{"compound": "ZnAl4As4S", "space_group": "#160", "method": "PET-OMat-S (machine-learned potential)", "remark": "without LO-TO splitting", "highest zone-center phonon [cm⁻¹]": 436}
{"compound": "M-type yttrium orthotantalate", "system": "P = 4.5 GPa", "method": "DFT (r2SCAN)", "remark": "without LO-TO splitting", "highest zone-center phonon [cm⁻¹]": 833, "observed": "YTaO4 (C2/c) at ambient pressure: highest zone-centre phonon = 825 cm⁻¹ (powder, Raman at room temperature)"}
{"compound": "KAuC2", "space_group": "#131", "method": "hybrid DFT (HSE06)", "remark": "without LO-TO splitting", "highest zone-center phonon [cm⁻¹]": 2089, "observed": "KAuC2 (P4/mmm): highest zone-centre phonon = 1997 cm⁻¹ (powder, Raman)"}
{"compound": "YPSe4", "space_group": "#2", "method": "DFT (LDA)", "remark": "without LO-TO splitting", "highest zone-center phonon [cm⁻¹]": 463}